First-principles data

Q: What does revPBE give for TiAl3-type TaPd3?
A: The E_f is -0.5 eV per atom.
Measurements on it find a formation enthalpy of -144.4 kJ/mol (direct synthesis calorimetry at 1473 K).

Task: estimate the rVV10 result for BaFeSi4O10 (P4/ncc).
Answer: lattice constant a 7.590 Å and c lattice constant 16.264 Å
Experiment gives it a = 7.495, c = 16.05 Å (gillespite, X-ray diffraction).

Q: What does G0W0@r²SCAN, plus r²SCAN's shift by spin-orbit coupling give for TlBiS2 (R-3m) (on the r2SCAN+rVV10 structure)?
A: The calculated bandgap energy is 0.4 eV.
In the lab, it shows a band gap of 0.4 eV.

Task: estimate the r²SCAN0 result for KTaO3 (Pm-3m).
Answer: highest Γ-point phonon frequency including LO-TO splitting 827 cm-1

Q: What does LDA give for I5 La1 O16 V1 (#14)?
A: The E_f is -1.2 eV per atom.

Q: What does evGW0 give for alpha-Bi2O3 (r2SCAN-optimized structure)?
A: The calculated bandgap energy is 3.7 eV.
Experiment gives it a band gap of 2.85 eV (α, monoclinic).

Task: estimate the rev-vdW-DF2 result for Cl1 Fe1 O1 (#59).
Answer: E_f -1.2 eV per atom
As measured, it has a formation enthalpy of -414.2 kJ/mol, or -1.431 eV/atom (powder, 298 K, calorimetry).

Task: estimate the PBE result for pyrochlore KOs2O6.
Answer: lattice constant a 10.185 Å
Measurements on it find a = 10.101 Å (cubic beta-pyrochlore, X-ray diffraction).